{"formula": "Cd2ScLaLi2Sb2As2", "sg": "P-3m1", "xc": "PBEsol", "ΔE_f [eV per atom]": -0.70}
{"formula": "InS (indium monosulfide)", "sg": "C2/m", "case": "carriers: electrons", "measured": "InS (orthorhombic, Pnnm): electron mass = 0.4 m_e", "xc": "HSE06 with spin-orbit coupling where it matters, over all directions", "CBM effective mass [mₑ]": 0.34}
{"formula": "AlKSi7P2", "sg": "P21/m", "case": "temperature: 300", "xc": "Boltzmann equation in PET-MAD, on a structure that the potential relaxed and DFT didn't", "off-diagonal fraction κ_OD/κ_L at 300 K (phonon Boltzmann transport, MLFF) [%]": 2.38, "4ph share of the total scattering rate of heat-carrying phonons at 300 K (phonon BTE with an ML potential) [%]": 10.3, "phonon mean free path at 50% cumulative lattice thermal conductivity at 300 K (BTE, machine-learning potential) [nm]": 33.0, "aa component of the lattice thermal conductivity tensor at 300 K (phonon Boltzmann equation, ML interatomic potential) [W/m-K]": 17.29, "phononic thermal conductivity κ_ph parallel to the crystallographic b axis at 300 K from the BTE with a machine learning potential (MLP) [W/m-K]": 19.73, "lattice thermal conductivity κ_L in the c direction at 300 K from the phonon BTE with a machine learning interatomic potential [W/m-K]": 5.43}
{"formula": "Ti4Ge2N7", "sg": "P-3m1", "xc": "r²SCAN", "ρ [g cm⁻³]": 5.27, "formation energy ΔE_cp relative to the most competing phases [meV per atom]": 40, "cohesive energy [eV per atom]": 5.86, "electronic DOS g(E_F) [per eV per atom]": 0.25}
{"formula": "SnAl2Cu13S16", "sg": "Cm", "xc": "r²SCAN", "V/N [Å3/atom]": 17.8}
{"formula": "HfPb2Se4", "sg": "Pbam", "case": "temperature: 900, bands: hse06, carriers: electrons, doping: 19", "xc": "AMSET without the carriers' screening of phonons (r²SCAN's bands fitted to HSE06's, with spin-orbit coupling)", "μ_n at 900 K from AMSET [cm2/V·s]": 3, "electron drift mobility along the second-best axis at T = 900 K from AMSET [cm2/V·s]": 3, "relative contribution of polar optical phonons to electron scattering in the pure crystal at 900 K [%]": 97, "1/τ_POP (electrons, pure crystal, 900 K) [per ps]": 496.9, "μ_n from AMSET at 900 K and 10¹⁹ electrons/cm³ [cm2/V·s]": 3, "n-type electrical conductivity from AMSET at a carrier density of 10¹⁹ cm⁻³ and T = 900 K [S/cm]": 5}
{"formula": "CdZnInOF5", "sg": "Cmmm", "xc": "DD-r²SCANH with spin-orbit coupling", "DD-r²SCANH E_g(min. direct) − E_g(fundamental) [eV]": 0.60}
{"formula": "Ba2SbF7", "sg": "P21/c", "xc": "r²SCAN+rVV10", "ΔE_f [eV per atom]": -3.58}
{"formula": "ZnCdMg2Se4", "sg": "I-42m", "xc": "r²SCAN+rVV10", "ΔE_f [eV per atom]": -1.11}
{"formula": "BaCu3AuTe2", "sg": "P21/m", "xc": "r²SCAN", "ρ [g cm⁻³]": 8.19, "formation energy ΔE_cp relative to the most competing phases [meV per atom]": 94, "cohesive energy [eV per atom]": 3.66, "electronic DOS g(E_F) [per eV per atom]": 0.08}
{"formula": "Ba2IrB", "sg": "Cmcm", "xc": "optB86b-vdW", "ΔE_f [eV per atom]": -0.11}
{"formula": "PtTeSe", "sg": "P3m1", "case": "spin-orbit: if heavy", "xc": "the Boltzmann equation for a metal (on r²SCAN's electron-phonon coupling, with PBEsol's spin-orbit correction)", "remark": "relaxed again to a c axis 7% longer than its try's", "phonon-limited electrical resistivity at 300 K (r2SCAN, including any spin-orbit correction) [micro-ohm cm]": 51.06, "electronic mean free path ℓ at T = 300 K from r²SCAN, with any spin–orbit coupling correction included [nm]": 9.4}
{"formula": "Si13F42", "sg": "Pm", "xc": "r²SCAN", "theoretical Kane energy E_P of the lowest direct interband transition [eV]": 2.68}
{"formula": "Ga2MgGeN4", "sg": "Pmn21", "xc": "r²SCAN+rVV10", "theoretical minimum direct band gap [eV]": 2.77}
{"formula": "TaHfN2", "sg": "P63/mmc", "xc": "r²SCAN", "theoretical energy band gap [eV]": 0.00}
{"formula": "Mn3Fe2N3", "sg": "I4/mmm", "case": "double counting: fixed, bands: r2scan, kelvin: 600, wavelength: 5000", "xc": "r²SCAN+DMFT at 600 K with no U on the anions and a fixed double counting, paramagnetic, from the conductivity under 0.5 eV", "DMFT plasma frequency from the optical conductivity below 0.5 eV [eV]": 3.92}
{"formula": "Dy2PS", "sg": "R-3m", "xc": "r²SCAN", "V/N [Å3/atom]": 21.9}
{"formula": "AgAsSe2", "sg": "R-3", "measured": "AgAsSe2 (R-3m): volume = 22.54 Å³/atom (diffraction)", "xc": "r²SCAN+rVV10", "V/N [Å3/atom]": 23.9}
{"formula": "SiO2", "sg": "Cc", "measured": "SiO2 (amorphous, fused silica): band gap = 9.0 eV (298 K)", "xc": "HSE06", "theoretical energy band gap [eV]": 7.50}
{"formula": "Na4CaP14", "sg": "R-3", "xc": "HSE06", "theoretical minimum direct band gap [eV]": 2.52, "ρ [g cm⁻³]": 1.84, "formation energy ΔE_cp relative to the most competing phases [meV per atom]": 60}
{"formula": "TiZrSc", "sg": "P-6m2", "xc": "r²SCAN+rVV10", "ρ [g cm⁻³]": 4.86, "formation energy ΔE_cp relative to the most competing phases [meV per atom]": 79, "cohesive energy [eV per atom]": 4.97, "electronic DOS g(E_F) [per eV per atom]": 0.92}
{"formula": "Na3LiFeH6", "sg": "R-3c", "xc": "r²SCAN+rVV10", "total magnetic moment per atom [Bohr magnetons per atom]": 0.00}
{"formula": "KNaNb2O6 (sodium potassium niobate)", "sg": "R3", "measured": "KNaNb2O6 (alloy, Amm2): electronic permittivity = 4.8 (99% dense, 295 K, oscillator fit to infrared reflectivity and THz spectra)", "xc": "r²SCAN", "electronic dielectric constant": 4.83, "frequency of the lowest Γ-point optical mode [cm-1]": 64, "highest optical phonon frequency for q → 0 including the nonanalytic term [cm-1]": 921, "average frequency of the IR-active modes [cm-1]": 132}
{"formula": "PtBeS2", "sg": "P42/mmc", "xc": "r²SCAN", "theoretical energy band gap [eV]": 0.82}
{"formula": "BiPbAg2", "sg": "P-6m2", "xc": "r²SCAN", "ΔE_f [eV per atom]": 0.08}
{"formula": "Re2TiO6", "sg": "P-31m", "xc": "r²SCAN", "elastic shear modulus [GPa]": 138, "elastic modulus [GPa]": 356}
{"formula": "Cu3SeS2", "sg": "Cmc21", "xc": "r²SCAN, from the Fermi surface", "mean plasma energy ħω_p [eV]": 4.53}
{"formula": "ThGd2SrAs4", "sg": "P2/c", "case": "temperature: 300", "xc": "r²SCAN+rVV10", "remark": "without scattering by electrons or spins", "lattice thermal conductivity along the most conductive direction at 300 K (BTE, r2SCAN) [W/m-K]": 6.58, "average LTC at 300 K excluding isotope scattering, from r2SCAN Boltzmann transport calculations [W/m-K]": 6.37, "κ_L along a at 300 K (BTE, r2SCAN) [W/m-K]": 5.81, "κ_L along b at 300 K (r2SCAN, phonon BTE) [W/m-K]": 6.56, "c-axis lattice thermal conductivity at 300 K from the Boltzmann transport equation with r2SCAN [W/m-K]": 6.46}
{"formula": "Ti4ON4", "sg": "I4/m", "xc": "r²SCAN", "elastic shear modulus [GPa]": 169, "elastic modulus [GPa]": 414}
{"formula": "Zr4CN", "sg": "I41md", "case": "(101) surface", "xc": "r²SCAN", "γ_surf [J/m²]": 2.05}
{"formula": "La2TaNbO2N4", "sg": "P1", "xc": "r²SCAN", "V/N [Å3/atom]": 13.4}
{"formula": "CdPdMg4Ca", "sg": "Cmcm", "xc": "r²SCAN", "total magnetic moment per atom [Bohr magnetons per atom]": 0.00}